According to r2SCAN, Al₅P₂As₂Sb (R3m) has a volume of 23 Å³ per atom. According to r2SCAN, ordered Ge₀.₇₅Si₀.₂₅ (R3m) ((0001)-plane biaxial strain: +1%) has a calculated bandgap energy of 0.5 eV. According to HSE06, NaLi₂MoF₆ (R-3) (under uniaxial strain of +3% in the [0001] direction) has a largest local magnetic moment (spin contribution) of 2.016 μB, an E(ε) − E(0) of 2.691 meV/atom and a tension-positive uniaxial stress of 2.418 GPa. At the PET-OMat-S (machine-learned potential) level, wurtzite BeTe (P63mc) (remark: without LO-TO splitting) shows a top zone-centre optical mode of 501 cm-1. Experiment gives BeTe (F-43m) a highest zone-centre phonon of 461 cm⁻¹ (film, Raman scattering). According to r2SCAN, BaSrBiVO6 (R3) (on the lattice of BaSrBiSbO6) has a lowest optical phonon frequency at Γ (imaginary shown as negative) of 96.92 cm-1. At the r2SCAN level, Ca₁₀CuAg (I4/mmm) ((110)-plane biaxial strain: -1.2%) shows an a of 5.309 Å, a lattice constant c of 30.26 Å, a crystallographic density D_x of 2.229 g/cm^3, a mean nearest-neighbour (NN) spacing of 3.439 Å, a min. Ag–1NN distance of 3.159 Å and a distance from Ag to its farthest first-shell neighbor of 3.159 Å. According to MACE-MPA-0 (machine-learned potential), LaPt₃Cu₂ (P6/mmm) (remark: without LO-TO splitting) has a top zone-centre optical mode of 239 cm-1. According to PBEsol, MgCu₂Al₃ (P4/mmm) has a volume of 15 Å³ per atom. At the AM05 level, WNi₄ (R-3m) (remark: doubtful) shows an average DOS within approximately ±0.2 eV of the Fermi level of 1.620 states/eV per atom. At the rSCAN level, La₂YO₃ (P-3m1) ((0001) in-plane biaxial strain of +2.4%, no out-of-plane cell relaxation) shows an average DOS within approximately ±0.2 eV of the Fermi level of 0.458 states/eV per atom, an E(ε) − E(0) of 15.38 meV/atom and an average in-plane normal stress (+ tensile, − compressive) of 6.458 GPa. At the HSE06 level, SrTa2O6 (Pbam) shows a volume of 13 Å³ per atom. When SrTa2O6 (Pnma) is measured, the volume is 13.12 Å³/atom (diffraction). According to HISS, ordered Mo₀.₅W₀.₅V₂ (F-43m) has an average DOS within approximately ±0.2 eV of the Fermi level of 0.374 states/eV per atom, a polycrystalline shear modulus in the Voigt-Reuss-Hill approximation of 89.82 GPa, a Hill-averaged Young's modulus of 242.5 GPa, a second-order elastic constant C11 of 396.0 GPa, a second-order elastic constant C12 of 206.0 GPa and a second-order elastic constant C44 of 86.53 GPa. According to PBEsol, BaTe3 (P-421m) (remark: doubtful: the cells may differ in a second way, such as a distortion that only some of them made, so their differences needn't come from the stated change) has an orientationally averaged electronic relative permittivity ε_r,∞ of 18.04. At the MACE-MPA-0 (machine-learned potential) level, ordered In₀.₅Ga₀.₅Te (I4/mcm) (under uniaxial strain of -0.5% in the [100] direction) shows a lowest optical phonon frequency at Γ (imaginary shown as negative) of -31.81 cm-1. According to mBJ, Na₂TaBiO₆ (R3) ((10-10)-plane biaxial strain: -1.6%) has a calculated bandgap energy of 2.5 eV. According to HSE06, Ti₃NbPdPt (I4/mmm) (remark: doubtful: the cell and its end members may not have kept one structure) has a ΔE_mix vs. P4/mmm Ti₃NbPd₂ and P4/mmm Ti₃NbPt₂ of -19.07 meV/atom. According to PBEsol, NbW₄Mo (C2/m) (under uniaxial strain of +1.5% in the [010] direction) has an average DOS within approximately ±0.2 eV of the Fermi level of 0.404 states/eV per atom, an E(ε) − E(0) of 3.722 meV/atom and a tension-positive uniaxial stress of 4.986 GPa. According to r2SCAN+D3(BJ), VHfS₄ (P-6m2) (in the unit cell of WHfS₄) (remark: without LO-TO splitting) has a top zone-centre optical mode of 399 cm-1. At the HSE06 level, KNaYScTe4 (P2/m) shows a calculated direct band gap of 1.748 eV. At the rSCAN level, CdGa₃ (P4/mmm) (remark: doubtful: it includes the strain energy of another functional's geometry) shows an E_form of 0.1 eV per atom. According to BLYP, B19 TiPt (Pmma) (remark: without LO-TO splitting) has a top zone-centre optical mode of 220 cm-1. According to revPBE0+SOC, NaSc₂BiO₆ (R3) has a calculated bandgap energy of 4.3 eV. At the r2SCAN+rVV10 level, Ni₂TaPO₇ (Cm) (remark: not the ground state) shows a volume of 12 Å³ per atom. According to HSE06, YNiHgGe₂ (I-4m2) has an average DOS within approximately ±0.2 eV of the Fermi level of 0.188 states/eV per atom. According to PET-OMat-S (machine-learned potential), Ti3IrGa5 (P-62m) has a volume of 16 Å³ per atom. According to RPA@r2SCAN, ZnCu₃O₄ (Pm-3m) (remark: doubtful: the cell and its end members may not have kept one structure) has a ΔE_mix vs. Fm-3m ZnO and Fm-3m CuO of 2.560 meV/atom. At the HSE12 level, SrPdP (I4₁md) (under uniaxial strain of -1% in the [100] direction) shows a volume of 21 Å³ per atom. At the r2SCAN level, CaCdBr₂ (R-3m) (remark: doubtful: two programs disagree under PBEsol) shows a lattice constant c of 33.29 Å. At the PBEsol level, TiMoC2 (R3m) shows an average DOS within approximately ±0.2 eV of the Fermi level of 0.057 states/eV per atom. At the r2SCAN level, Zr₂TiAg (P4/mmm) shows a K_0 of 106 GPa. According to HSE06, TiAg₃ (P6₃/mmc) ((0001)-plane biaxial strain: -1%) (remark: doubtful) has an E(ε) − E(0) of 2.096 meV/atom and an average in-plane normal stress (+ tensile, − compressive) of -1.894 GPa. According to PET-MAD-S 1.6+D3(BJ) (machine-learned potential), ordered Cd₀.₁₂₅Zn₀.₈₇₅O (P3m1) has a κ_l,avg (300 K) of 18.05 W/m-K, a lattice thermal conductivity perpendicular to the c axis at room temperature of 22.59 W/m-K, a κ_L,c(300 K) of 8.970 W/m-K and an orientation-averaged phonon thermal conductivity at room temperature for isotopically pure material of 19.73 W/m-K.